PBEsol gives monoclinic CrTiCN (Cm) ((001) biaxial strain, ε = -2.4%) a lattice parameter a of 4.940 Å, a b of 2.919 Å, a unit-cell parameter c of 5.094 Å, a density ρ of 6.028 g/cm³, a mean distance to the closest neighbouring atom of 2.025 Å and a shortest bond length from Ti to its first coordination sphere of 2.058 Å.
PBEsol predicts that AuCuSn2 (P-3m1) has a lattice parameter a of 4.230 Å, a unit-cell parameter c of 15.78 Å, a density ρ of 10.14 g/cm³, a mean distance to the closest neighbouring atom of 2.658 Å, a shortest bond length from Au to its first coordination sphere of 2.610 Å and a largest Au–ligand distance in the first coordination shell of 2.843 Å.
PBE gives eta-AuSn4 (Ccce) a lattice parameter a of 6.670 Å, a b of 11.96 Å, a unit-cell parameter c of 6.555 Å, a density ρ of 8.534 g/cm³, a mean distance to the closest neighbouring atom of 2.906 Å and a shortest bond length from Sn to its first coordination sphere of 2.906 Å. Experimentally, it has a = 6.547, b = 11.757, c = 6.496 Å (X-ray diffraction, on the paper's own axes). Experimentally, AuSn4 (η, PtSn4 type, Aea2) has a density of 9.2 g/cm³.
PBE+D3(BJ) predicts that SbGaSe2Te (Cm) (+2.4% uniaxial strain along [001]) has a lattice parameter a of 18.56 Å, a b of 3.919 Å, a unit-cell parameter c of 7.081 Å, a density ρ of 6.200 g/cm³, a mean distance to the closest neighbouring atom of 2.724 Å and a shortest bond length from Ga to its first coordination sphere of 2.612 Å.
PBEsol predicts that trigonal Y2InGa3N6 (P31m) ((0001) biaxial strain, ε = -1%) has a lattice parameter a of 5.886 Å, a unit-cell parameter c of 5.597 Å, a density ρ of 5.794 g/cm³, a mean distance to the closest neighbouring atom of 2.003 Å, a shortest bond length from Ga to its first coordination sphere of 1.916 Å and a largest Ga–ligand distance in the first coordination shell of 2.049 Å.
r2SCAN gives cubic aluminium nitride (F-43m) a lattice parameter a of 4.377 Å, a density ρ of 3.247 g/cm³, a mean distance to the closest neighbouring atom of 1.895 Å and a shortest Al nearest-neighbor distance of 1.895 Å. As measured, it has a = 4.38 Å (zincblende). As measured, AlN (point group 6mm, P63mc) has a density of 3.26 g/cm³.
PBE+D3(BJ) predicts that InGaSSe (P3m1) (+1.5% biaxial strain in the (0001) plane) has a lattice parameter a of 3.870 Å, a unit-cell parameter c of 15.97 Å, a density ρ of 4.739 g/cm³, a mean distance to the closest neighbouring atom of 2.516 Å, a shortest bond length from Se to its first coordination sphere of 2.503 Å and a largest Se–ligand distance in the first coordination shell of 2.623 Å.
r2SCAN gives LiBO2 (P21/c) a lattice parameter a of 5.836 Å, a b of 4.357 Å, a unit-cell parameter c of 6.368 Å, a density ρ of 2.261 g/cm³, a mean distance to the closest neighbouring atom of 1.493 Å and a conventional unit cell angle β of 115.5 °. When it is measured, a = 5.853, b = 4.346 Å (monoclinic, infinite BO2 chains, single crystal, P2_1/c setting, single-crystal XRD, on the paper's own axes) and the density is 2.18 g/cm³.
r2SCAN gives rhombohedral In2Ga3N5 (R3m) a lattice parameter a of 3.322 Å, a unit-cell parameter c of 41.07 Å, a density ρ of 6.459 g/cm³, a mean distance to the closest neighbouring atom of 1.995 Å, a shortest bond length from Ga to its first coordination sphere of 1.922 Å and a largest Ga–ligand distance in the first coordination shell of 2.014 Å.
PBE gives orthorhombic Ti2N2O (Cmc21) (-2% [001] uniaxial strain) a lattice parameter a of 10.14 Å, a b of 6.096 Å, a unit-cell parameter c of 5.354 Å, a density ρ of 2.805 g/cm³, a mean distance to the closest neighbouring atom of 1.857 Å and a shortest bond length from N to its first coordination sphere of 1.905 Å.
PBEsol predicts that InGa4Sb5 (I-4m2) has a lattice parameter a of 4.383 Å, a unit-cell parameter c of 30.93 Å, a density ρ of 5.602 g/cm³ and a mean distance to the closest neighbouring atom of 2.669 Å.
r2SCAN+D3(BJ) gives Sn2SSe3 (P-3m1) (+0.5% biaxial strain in the (0001) plane) a lattice parameter a of 3.804 Å, a unit-cell parameter c of 24.50 Å, a density ρ of 5.480 g/cm³, a mean distance to the closest neighbouring atom of 2.675 Å, a shortest bond length from S to its first coordination sphere of 2.615 Å and a largest S–ligand distance in the first coordination shell of 2.615 Å.